Calculated properties

1. AgC₂FeO₆ (space group R-3), under uniaxial strain of -1% in the [0001] direction: DFT-r2SCAN (remark: not the ground state) net magnetic moment 0.50 μB per atom
2. BaCaVO4 (space group I4mm), +1.5% biaxial strain in the (100) plane: DFT-PBE net magnetic moment 0.12 μB per atom
3. VSnTe4 (space group P3m1): r2SCAN+rVV10 net magnetic moment 0.27 μB per atom
4. CoRu₄ (space group R-3m), (0001) in-plane biaxial strain of -2.4%: DFT-PBE net magnetic moment 0.26 μB per atom
5. V2SSe2 (space group P-3m1), at 2 GPa: DFT (LDA) net magnetic moment 0.23 μB per atom
6. B₆Mn₁₅V₈ (space group Fm-3m): DFT-PBE net magnetic moment 0.03 μB per atom
7. CoTi (space group Pm-3m), on the lattice of CoFe: DFT-PBE (remark: doubtful) net magnetic moment 0.29 μB per atom
8. Li8MnO6 (space group R-3): PBE+U net magnetic moment 0.20 μB per atom
9. FeP₂S₆V (space group C2): DFT-PBEsol net magnetic moment 0.10 μB per atom
10. Sr2ZrRuO6 (space group I4/m): optB88-vdW net magnetic moment 0.20 μB per atom
11. LaO₆RuSc₂ (space group R3), [0001], [1-100] shear strain component = +2.25%: DFT-PBEsol net magnetic moment 0.10 μB per atom
12. ReSe₃TeW (space group P3m1): vdW-DF net magnetic moment 0.03 μB per atom
13. Mn₂O₈Pb₂V (space group P2₁/m): DFT-r2SCAN net magnetic moment 0.54 μB per atom
14. Co₅Fe₆Ni (space group Cmmm), (001) in-plane biaxial strain of -0.5%: DFT-PBEsol net magnetic moment 2.13 μB per atom
15. MnTe (space group P63/mmc), at 1 GPa: DFT-PBEsol net magnetic moment 0.00 μB per atom
16. Bi₂FeO₆Ru (space group R3), under uniaxial strain of +3.6% in the [0001] direction: DFT-PBEsol net magnetic moment 0.39 μB per atom
17. CoFe₂Ni (space group P2/m), under uniaxial strain of +2% in the [010] direction: LDA (VWN) net magnetic moment 1.83 μB per atom
18. ClMgPV (space group P4/mmm): revPBE net magnetic moment 0.00 μB per atom
19. NbO₄V (space group I-4m2): DFT-PBEsol net magnetic moment 0.31 μB per atom
20. Cd₂Co₃Cu₃N₂ (space group P-4m2), (001) in-plane biaxial strain of +2.4%: DFT-r2SCAN net magnetic moment 0.30 μB per atom
21. tetragonal MoO₂, relaxed from the rutile structure: DFT-HSE06 net magnetic moment 0.67 μB per atom
22. C₆Cs₂LiMnN₆ (space group Fm-3m), under uniaxial strain of -3% in the [110] direction: DFT (LDA) net magnetic moment 0.12 μB per atom
23. NiPt (space group P3m1), (11-20) in-plane biaxial strain of +0.8%: DFT-PBE net magnetic moment 0.50 μB per atom [experiment: unstrained Ni0.5Pt0.5 (alloy, Fm-3m): saturation moment per atom = 0.22 μB (average moment per atom)]
24. SrYFe2O5 (space group I4/mmm): PBE+U net magnetic moment 0.00 μB per atom
25. Mn₅Si₆V₅ (space group P31m), at the lattice parameters of Nb₅Mn₅Si₆: DFT-r2SCAN (remark: doubtful) net magnetic moment 1.00 μB per atom
26. CoFeNi (space group I4mm): DFT-PBEsol net magnetic moment 1.64 μB per atom [experiment: Fe0.333Co0.333Ni0.333 (alloy, Fm-3m): saturation moment per atom = 1.702 μB (5 K, SQUID magnetometry)]
27. Ba2MnZn2F10 (space group C2/m): DFT-r2SCAN net magnetic moment 0.00 μB per atom
28. Mn3GaN (space group P4/mmm), on the lattice of Mn3NiN: AM05 net magnetic moment 0.00 μB per atom
29. AsCrMnP (space group P3m1): DFT-r2SCAN net magnetic moment 1.34 μB per atom
30. Hf3WFe8 (space group P3m1): DFT-PBEsol net magnetic moment 0.92 μB per atom
31. CrS₃Sb, two-dimensional crystal, +1.2% in-plane biaxial strain: WC net magnetic moment 0.60 μB per atom
32. Al₄GaMn₂Ni (space group Pmmm): DFT-PBE net magnetic moment 0.60 μB per atom